When TiTe2 [Fd-3m, No. 227] is calculated with DFT (PBEsol), the V/N is 26 Å^3/atom. When TiTe2 (P-3m1) is measured, the volume is 26.76 Å³/atom (diffraction). We ran rMS-RPBEl on Sn2GeC9 [P3m1] and found that its V/N is 10 Å^3/atom. We ran r2SCAN meta-GGA on MgP [P-62m, No. 189] and found that its V/N is 19 Å^3/atom. We ran MACE-MPA-0 (machine-learned potential) on Ti3WN4 [Pmm2, No. 25] and found that its V/N is 10 Å^3/atom. When AgHg2AlO4 [I-42m] is calculated with DFT (PBEsol), the V/N is 15 Å^3/atom. When Fe2YSiGe [I4mm, No. 107] is calculated with PET-OMat-S (machine-learned potential), the V/N is 15 Å^3/atom. We ran r2SCAN+rVV10 on PbGe3Si [Imm2, No. 44] and found that its V/N is 25 Å^3/atom. When In4SiO8 [C2/m, No. 12] is calculated with SG4, the V/N is 13 Å^3/atom. When Zn3Cd2S2Te3 [R3m, No. 160] is calculated with Stillinger-Weber (force field), the V/N is 27 Å^3/atom. When PbMgCs2Se4 [I-42m, No. 121] is calculated with r2SCAN meta-GGA, the V/N is 34 Å^3/atom. We ran r2SCAN meta-GGA on Ta2LuLaO8 [C2, No. 5] and found that its V/N is 13 Å^3/atom. We ran SCAN on AlB2-type ZrB2 [P6/mmm, No. 191] and found that its V/N is 10 Å^3/atom. Experiment gives it a volume of 10.18 Å³/atom (diffraction). We ran DFT-LDA on InB2N2P [I-4m2, No. 119] and found that its V/N is 10 Å^3/atom. When SnNi2Zr [P63/mmc, No. 194] is calculated with WC, the V/N is 16 Å^3/atom. In the lab, SnNi2Zr (Fm-3m) shows a volume of 15.38 Å³/atom (diffraction). When GaCsH4 [F-43m, No. 216] is calculated with DFT-LDA, the V/N is 18 Å^3/atom. When TiZr2HfO8 [Cmmm, No. 65] is calculated with r2SCAN meta-GGA, the V/N is 12 Å^3/atom. We ran DFT-LDA on wurtzite BP [P63mc] (-0.8% uniaxial strain along [0001]) and found that its V/N is 11 Å^3/atom. Measurements on unstrained BP (F-43m) find a volume of 11.77 Å³/atom (diffraction). We ran PET-OMat-S (machine-learned potential) on WInAlO6 [P312, No. 149] (-2% isotropic strain within the (10-10) plane) and found that its V/N is 11 Å^3/atom. When Hf2Ru6B [Fm-3m] is calculated with HSE06 hybrid DFT, the V/N is 14 Å^3/atom. We ran PET-OMat-S (machine-learned potential) on Y3Sc2InN6 [P3m1] and found that its V/N is 13 Å^3/atom. We ran DFT-LDA on InAl3P3As [P3m1] and found that its V/N is 22 Å^3/atom. When NiTa2 [Fmmm, No. 69] is calculated with r2SCAN meta-GGA, the V/N is 15 Å^3/atom. As measured, NiTa2 (I4/mcm) has a volume of 15.69 Å³/atom (diffraction). We ran DFT (PBEsol) on gamma-AlTi and found that its V/N is 16 Å^3/atom. When GaInN2 [R-3m, No. 166] (at p = 1.5 GPa) is calculated with GFN1-xTB (tight binding), the V/N is 12 Å^3/atom. We ran r2SCAN+rVV10 on SnGeSi2O8 [Cmmm] and found that its V/N is 9 Å^3/atom. We ran r2SCAN+SOC on InIr2Hf [I4/mmm, No. 139] and found that its V/N is 17 Å^3/atom. When AlInZnS4 [I-4, No. 82] is calculated with PET-OMAD-S (machine-learned potential), the V/N is 22 Å^3/atom. When NbScO4 [C2/c, No. 15] is calculated with DFT (PBEsol), the V/N is 11 Å^3/atom. We ran AM05 on In5AlCa [P4/mmm, No. 123] and found that its V/N is 25 Å^3/atom. We ran r2SCAN meta-GGA on CrCoCu2O4 [C2/m, No. 12] and found that its V/N is 10 Å^3/atom. We ran HSE06 hybrid DFT on Ag2CsI3 [Immm, No. 71] and found that its V/N is 40 Å^3/atom. Experiment gives Ag2CsI3 (Pnma) a volume of 39.52 Å³/atom (diffraction). We ran HSE06 hybrid DFT on CaScNi2Ga2 [P-3m1] and found that its V/N is 18 Å^3/atom.